First-principles data

Calculations on Zn2Cu [P4/nmm] (-2.4% biaxial strain in the (001) plane) with PET-OMat-S (machine-learned potential) (remark: without LO-TO splitting) yield a highest phonon wavenumber at q = 0 (without LO–TO splitting) of 208 cm⁻¹.

Calculations on L12 Ni3Co [Pm-3m] (+2.4% biaxial strain in the (001) plane) with DFT-PBEsol (remark: without LO-TO splitting) yield a highest phonon wavenumber at q = 0 (without LO–TO splitting) of 285 cm⁻¹.

In experiments on Zn2SnO4 (inverse spinel, Fd-3m), the highest zone-centre phonon is 667 cm⁻¹ (ceramic, 300 K, Raman spectroscopy). With DFT-PBEsol, we obtain for inverse spinel Zn2SnO4 [Imma] (remark: without LO-TO splitting) a highest phonon wavenumber at q = 0 (without LO–TO splitting) of 623 cm⁻¹.

Calculations on BaH$_{2}$Pd [R$\bar{3}$m, rhombohedral] with PET-OMat-S (machine-learned potential) (remark: without LO-TO splitting) yield a highest phonon wavenumber at q = 0 (without LO–TO splitting) of 1792 cm⁻¹.

With PET-MAD-S 1.6 (machine-learned potential), we obtain for PdGa [Pnma] (remark: without LO-TO splitting) a highest phonon wavenumber at q = 0 (without LO–TO splitting) of 222 cm⁻¹.

Calculations on Ti3Ir [Immm] with DFT-HSE06 (remark: without LO-TO splitting) yield a highest phonon wavenumber at q = 0 (without LO–TO splitting) of 301 cm⁻¹.

Calculations on AlGaRu [Pmmm, orthorhombic] with DFT-PBEsol (remark: without LO-TO splitting) yield a highest phonon wavenumber at q = 0 (without LO–TO splitting) of 380 cm⁻¹.

With DFT-PBEsol, we obtain for HgZnSi2Bi4 [I-4] (remark: without LO-TO splitting) a highest phonon wavenumber at q = 0 (without LO–TO splitting) of 297 cm⁻¹.